Simulation summary

* GaAlNP (P3m1): DFT-LDA mean atomic volume 14.8 Å^3/atom
* Al2NP (R3m), -0.75% uniaxial strain along [0001]: PET-OMat-S+D3(BJ) (machine-learned potential) mean atomic volume 14.7 Å^3/atom
* SC16 GaAs (Pa-3), -3% biaxial strain in the (111) plane: GFN1-xTB (tight binding) mean atomic volume 21.2 Å^3/atom [measured: unstrained GaAs (F-43m): volume 22.59 Å³/atom (diffraction)]
* MgPtAgGa (F-43m), at 8 GPa: TPSS mean atomic volume 15.3 Å^3/atom